Calculated properties

Q: What does HSE give for MnMg2As2O8 (P-1)?
A: The magnetic moment per atom is 0.38 μ_B/atom.

Task: estimate the r²SCAN result for FeNi (R-3m).
Answer: magnetic moment per atom 1.74 μ_B/atom
When Fe0.5Ni0.5 (alloy, Fm-3m) is measured, the saturation moment per atom is 1.69 μB (experimental value quoted from Swartzendruber et al.).

Q: What does MS0 give for FePSe (Immm) (on the lattice of TiPSe)?
A: The magnetic moment per atom is 0.76 μ_B/atom.

Q: What does r²SCAN give for Pd3RuGe2Si2 (P4mm) ((001) plane strained biaxially by -0.75%)?
A: The magnetic moment per atom is 0.07 μ_B/atom.

Task: estimate the GGA-PBEsol result for GeIrF6 (P-3).
Answer: magnetic moment per atom 0.04 μ_B/atom

Task: estimate the GGA-PBEsol result for CoRh3 (Pm-3m) (ε_[110] = -1.5%, uniaxial).
Answer: magnetic moment per atom 0.66 μ_B/atom

Q: What does vdW-DF give for Cu10Ni5Co (Cmmm)?
A: The magnetic moment per atom is 0.16 μ_B/atom.

Task: estimate the BEEF-vdW result for GdCoPbSi2 (Aem2).
Answer: magnetic moment per atom 1.38 μ_B/atom